DFT results

Calculations on TaWNb2C4 (space group Pmm2) with PET-OMat-S (machine-learned potential) yield a G_VRH of 146.7 GPa, a polycrystalline Young's modulus (Hill) of 378.4 GPa, a ν_VRH of 0.289, a longitudinal wave speed cL in a polycrystal of 6.736 km s⁻¹, a vt (polycrystal) of 3.667 km s⁻¹ and a Debye temperature ΘD from the average sound velocity of 541.3 K.
Calculations on HfTi2Sn (space group Pmmm) with PET-MAD-S 1.6 (machine-learned potential) yield a ΔHf of -0.23 eV per atom.
Calculations on Cs2PbCl2I2 (space group I4/mmm) with DFT (LDA) (remark: doubtful: it includes the strain energy of another functional's geometry) yield a ΔHf of -1.64 eV per atom.
Calculations on Sc5Nb2O12 (space group C2/m) (-1% biaxial strain in the (100) plane) with DFT-r2SCAN (remark: without LO-TO splitting) yield a highest optical phonon frequency at Γ of 800 1/cm.
Experimentally, SrS2 (C2/c) has a highest zone-centre phonon of 474 cm⁻¹ (nanostructure, Raman). With N12, we obtain for SrS2 (space group Immm) (remark: without LO-TO splitting) a highest optical phonon frequency at Γ of 493 1/cm.
With PET-OMat-S (machine-learned potential), we obtain for Al4NPSbAs (space group I-4) a G_VRH of 44.67 GPa, a polycrystalline Young's modulus (Hill) of 113.8 GPa, an elastic modulus C11 of 126.2 GPa, an elastic modulus C12 of 64.76 GPa, an elastic modulus C13 of 63.98 GPa and an elastic modulus C33 of 117.5 GPa.
Calculations on Cs2RbMg3H9 (space group R-3m) (-3% uniaxial strain along [11-20]) with WC yield an elastic strain energy of 2.315 meV per atom and a uniaxial stress (tension positive) of -1.569 GPa.
Calculations on HfTiGe2O8 (space group Cm) with rev-vdW-DF2 yield a calculated energy gap of 2.87 eV.
Calculations on YGa6AlN8 (space group P-42m) with DFT-PBEsol yield a B0 of 175 GPa.
Calculations on HIrSSe (space group R3m) with MS-PBEl yield a ΔHf of -0.18 eV per atom.
With SevenNet-0 (machine-learned potential), we obtain for VFeCoGa (space group F-43m) (+0.8% biaxial strain in the (001) plane) an atomic volume of 11.9 Å³ per atom.
Calculations on Ti3MoRu4 (space group Pmmm) with DFT-PBEsol yield a Debye temperature ΘD from the average sound velocity of 430.6 K.
With DFT-r2SCAN, we obtain for InAl3N3As (space group R3m) (+1.5% biaxial strain in the (0001) plane) a lattice constant a of 3.435 angstrom, a c-axis lattice parameter of 34.27 angstrom, a theoretical density of 4.448 g/cm^3, a nearest-neighbor distance averaged over all atoms of 2.008 angstrom, a shortest bond length from Al to its first coordination sphere of 1.853 angstrom and a first-shell Al bond distance (max.) of 2.052 angstrom.
With LAK, we obtain for LaPdSi (space group P-6m2) (+1.2% uniaxial strain along [1-100]) an atomic volume of 23.4 Å³ per atom.
Experimentally, MgSiO3 (enstatite, Pbca) has a band gap of 8.8 eV (300 K, normal-incidence specular reflectance). With r²SCAN0+SOC, we obtain for bridgmanite (MgSiO3) a calculated energy gap of 9.73 eV.
Calculations on NiPdAgIn (space group Pmmm) with rMS-RPBEl yield an atomic volume of 15.5 Å³ per atom.